{"compound": "trigonal ordered Mg₀.₂₅Cd₀.₇₅Se₀.₂₅Te₀.₇₅", "space_group": "P3m1", "method": "HSE06 hybrid DFT", "V/N [Å³ per atom]": 33.3}
{"compound": "triclinic arsenic sulfoiodide", "space_group": "P1̄", "method": "MACE-MPA-0+D3(BJ) (machine-learned potential)", "remark": "doubtful", "formation enthalpy [eV atom⁻¹]": -0.41}
{"compound": "trigonal Ni₂AuIn₂", "space_group": "P3m1", "system": "under 8 GPa pressure", "method": "MVS", "mean density of states in a window of roughly ±0.2 eV centred on E_F [states/eV per atom]": 0.487}
{"compound": "trigonal SnTaVS₆", "space_group": "P3̄1m", "method": "HSE06+D3(BJ)", "remark": "not the ground state", "largest atomic spin magnetic moment [μB]": 1.554}
{"compound": "trigonal Bi₂Se", "space_group": "P3̄m1", "system": "applied [112̄0]–[11̄00] shear of +0.75%", "method": "HSE03", "computed band gap [eV]": 0.00}
{"compound": "monoclinic KRuO₃", "space_group": "P2₁/c", "system": "ε_biax = +1% in the (001) plane", "method": "HSE06 hybrid DFT", "V/N [Å³ per atom]": 20.5}
{"compound": "monoclinic Ba₄Au₂O", "space_group": "P2₁/m", "method": "r2SCAN meta-GGA", "mean density of states in a window of roughly ±0.4 eV centred on E_F [states/eV per atom]": 0.663}
{"compound": "tetragonal BaZn₂Bi₂", "space_group": "I4/mmm", "system": "uniaxial strain ∥ [110]: +0.5%", "method": "r2SCAN meta-GGA", "mean density of states in a window of roughly ±0.2 eV centred on E_F [states/eV per atom]": 0.237}
{"compound": "orthorhombic ordered Cd₀.₆Hg₀.₄S₀.₈Se₀.₂", "space_group": "Imm2", "method": "DFT (PBEsol)", "formation enthalpy [eV atom⁻¹]": -0.32}
{"compound": "monoclinic ScZr₅", "space_group": "Cm", "method": "r2SCAN meta-GGA", "cell length a [Å]": 11.71, "lattice parameter b [Å]": 3.248, "c lattice constant [Å]": 7.639, "theoretical density [g/cm³]": 5.887, "nearest-neighbor distance averaged over all atoms [Å]": 3.163, "cell angle beta (conventional cell) [deg]": 103.3}
{"compound": "BaAg2AlSe4", "space_group": "I222", "method": "PET-OMat-S (machine-learned potential)", "formation enthalpy [eV atom⁻¹]": -0.86}
{"compound": "trigonal BaCd₂P₂", "space_group": "P3̄m1", "system": "(112̄0)-plane biaxial strain: +3%, cell clamped out of plane", "method": "HSE06@PBE", "computed lowest direct band-gap energy E_dir [eV]": 1.081, "expt.": "unstrained BaCd2P2 (P-3m1): band gap 1.46 eV (powder, photoluminescence)"}
{"compound": "monoclinic C₁₂H₁₆CdN₂S₈", "space_group": "C2/m", "method": "PET-OMAD-S+D3(BJ) (machine-learned potential)", "formation enthalpy [eV atom⁻¹]": -0.04}
{"compound": "orthorhombic aluminum arsenate", "space_group": "C222₁", "system": "keeping the GaAsO₄ lattice", "method": "r2SCAN meta-GGA", "G_Hill [GPa]": 25.04, "modulus of elasticity (Hill average) [GPa]": 49.26, "Poisson's ratio from the Hill-averaged bulk and shear moduli": -0.017, "speed of sound (longitudinal, polycrystalline) [km s⁻¹]": 3.990, "v_t (polycrystal) [km s⁻¹]": 2.845}
{"compound": "rhombohedral Mg₄Hg₃Se₃Te₄", "space_group": "R3m", "method": "PET-OMAD-S (machine-learned potential)", "lowest zone-center optical phonon frequency (negative if imaginary) [cm⁻¹]": 10.48}
{"compound": "tetragonal ordered In₀.₇₅Ga₀.₂₅Sb", "space_group": "I4̄2m", "system": "uniaxial strain ∥ [110]: -2%", "method": "DFT (PBEsol)", "V/N [Å³ per atom]": 32.7}
{"compound": "tetragonal Li₁₀Zn₄O₉", "space_group": "P4₂/nmc", "system": "ε_biax = +1.5% in the (001) plane", "method": "HSE06 hybrid DFT", "strain along the (001) plane normal [%]": -1.120}
{"compound": "tetragonal Sr₂NaAuO₄", "space_group": "P4/mmm", "method": "M06-HF", "computed band gap [eV]": 9.64}
{"compound": "tetragonal FeCo₃Zn₄", "space_group": "P4/mmm", "method": "PBEsol+DMFT", "maximum dynamically screened moment of a d shell in the paramagnetic state [μB]": 1.972, "largest instantaneous d-shell magnetic moment [μB]": 2.372}
{"compound": "triclinic Zn₂HgS₃", "space_group": "P1", "method": "DD-r2SCANH", "computed band gap [eV]": 1.87}
{"compound": "rhombohedral Ta₂Nb₂SiC₂", "space_group": "R3m", "system": "R3m-ordered, unlike-pair fraction 21%", "method": "PET-MAD-S 1.6 (machine-learned potential)", "E − E(R3m order, 43% unlike pairs) [meV atom⁻¹]": -12.62}
{"compound": "orthorhombic ordered Al₀.₆₂₅Ga₀.₃₇₅N", "space_group": "C222", "system": "uniaxial ε_[100] = +1.5%, ε_⊥ = 0", "method": "TASK", "computed band gap [eV]": 3.79}
{"compound": "polar orthorhombic zirconia", "system": "ε_biax = -3% in the (010) plane", "method": "HSE06 hybrid DFT", "longest center-to-vertex distance in the O coordination polyhedron [Å]": 2.220, "strain along the (010) plane normal [%]": 2.094}
{"compound": "Y2Zn2Cu", "space_group": "C2/m", "method": "DFT (PBEsol)", "theoretical density [g/cm³]": 6.213, "nearest-neighbor distance averaged over all atoms [Å]": 2.635, "cell length a [Å]": 9.775, "lattice parameter b [Å]": 4.362, "c lattice constant [Å]": 10.42, "cell angle beta (conventional cell) [deg]": 116.5}
{"compound": "C6Al2Cl10N2S4", "space_group": "P-1", "method": "DFT-LDA", "computed lowest direct band-gap energy E_dir [eV]": 0.752}
{"compound": "tetragonal Ti₂AuNiCu₂In₂", "space_group": "P4̄m2", "method": "SevenNet-l3i5 (machine-learned potential)", "formation enthalpy [eV atom⁻¹]": -0.26}
{"compound": "GeSiC", "space_group": "Ima2", "system": "at 9 GPa", "method": "r2SCAN meta-GGA", "longest center-to-vertex distance in the Si coordination polyhedron [Å]": 1.893, "dilatation ΔV/V [%]": -7.052}
{"compound": "tetragonal CaZnGa₃", "space_group": "I4̄m2", "method": "r2SCAN+SOC", "formation enthalpy [eV atom⁻¹]": -0.44}
{"compound": "NbWCu2Al4", "space_group": "C2", "method": "r2SCAN meta-GGA", "mean density of states in a window of roughly ±0.4 eV centred on E_F [states/eV per atom]": 0.557}
{"compound": "Pb3ZrTi2O9", "space_group": "Cmmm", "system": "at 6 GPa", "method": "r2SCAN meta-GGA", "V/N [Å³ per atom]": 12.6}
{"compound": "tetragonal Ba₂MgZnN", "space_group": "P4/mmm", "method": "HSE06 hybrid DFT", "lowest zone-center optical phonon frequency (negative if imaginary) [cm⁻¹]": 35.75}
{"compound": "bismuth oxybromide", "system": "two-dimensional crystal", "method": "r2SCAN meta-GGA", "electron affinity [eV]": 4.75}